Benchmark for SrGeOSe2 (P212121)

### Band gap
| source | value | notes |
|---|---|---|
| lab | 3.16 eV | UV-vis diffuse reflectance |
| PBEsol with ACBN0's U's | 2.88 eV | calculated |
| DFT-PBEsol | 2.19 eV | calculated |
| DFT (LDA) | 2.25 eV | calculated |
| HISS | 3.99 eV | calculated |
| DFT-r2SCAN | 2.91 eV | calculated |
| BEEF-vdW | 2.52 eV | calculated |
| r2SCAN+rVV10 | 2.84 eV | calculated |
| HSE06+D3 | 3.42 eV | calculated |
| DFT-HSE06 | 3.44 eV | calculated |
| CAM-B3LYP | 6.20 eV | calculated |

### Density
| source | value | notes |
|---|---|---|
| lab | 4.6 g/cm³ | orthorhombic, X-ray diffraction |
| DFT-r2SCAN | 4.45 g/cm³ | calculated |
| HSE06+D3 | 4.77 g/cm³ | calculated |
| r2SCAN+rVV10 | 4.61 g/cm³ | calculated |
| DFT-HSE06 | 4.363 g/cm³ | calculated |